Simulation summary

Compound & Space group & System & Theory & Remark & Result & experiment \\
\hline
VSe$_{2}$ & - & 2D sheet & PBEsol & - & work function φ 5.04 eV & - \\
Ba2YNbO6 & Fm-3m & -1% biaxial strain in the (111) plane & PBEsol & without LO-TO splitting & ω$_{max}$(Γ) 817 1/cm & unstrained Ba2YNbO6 (Fm-3m): highest zone-centre phonon = 806 cm⁻¹ (powder, Raman) \\